First-principles data

DFT-r2SCAN predicts that GaAlIn3Sb5 [Cm] has a volume per atom of 33 Å^3/atom.
DFT (LDA) gives WS2 [P63/mmc] a volume per atom of 17 Å^3/atom. When it is measured, the volume is 17.68 Å³/atom (diffraction).
DFT-PBEsol gives RuNiSi2 [P4/mmm] a volume per atom of 12 Å^3/atom.
DFT-PBE predicts that HfZrGeTiO8 [P2] has a volume per atom of 13 Å^3/atom.
PBE+D3(BJ) gives CsO [Immm] a volume per atom of 26 Å^3/atom. Measurements on it find a volume of 26.11 Å³/atom (diffraction).
MACE-MPA-0 (machine-learned potential) gives ordered NiGe0.5Si0.5 [P21/m] a volume per atom of 13 Å^3/atom.
SevenNet-l3i5+D3(BJ) (machine-learned potential) predicts that BiSbTe3 [P2/m] has a volume per atom of 33 Å^3/atom.
DFT-PBEsol predicts that In2ScAlAs4 [P3m1] has a volume per atom of 27 Å^3/atom.
DFT (LDA) predicts that In2ScAlN4 [Cm] has a volume per atom of 14 Å^3/atom.
PET-OMAD-S (machine-learned potential) predicts that monoclinic GaAlO3 [C2/m] has a volume per atom of 10 Å^3/atom.
rev-vdW-DF2 predicts that Hf2TaNb2C5 [C2/m] has a volume per atom of 12 Å^3/atom.
DFT-r2SCAN gives Ga3AlIn2Sb6 [Cm] (remark: doubtful: the cells may differ in a second way, such as a distortion that only some of them made, so their differences needn't come from the stated change) a volume per atom of 25 Å^3/atom.
PBE+D3(BJ) predicts that Se [P3121] has a volume per atom of 24 Å^3/atom. Experimentally, it has a volume of 27.10 Å³/atom (diffraction).
MACE-MPA-0 (machine-learned potential) gives Li2BiNbO6 [R3] a volume per atom of 12 Å^3/atom.
PBE+D3(BJ) gives ordered W0.5Mo0.5S2 [P-6m2] a volume per atom of 17 Å^3/atom.
PET-OMat-S (machine-learned potential) gives ordered CaTe0.75Se0.25 [Pm-3m] a volume per atom of 31 Å^3/atom.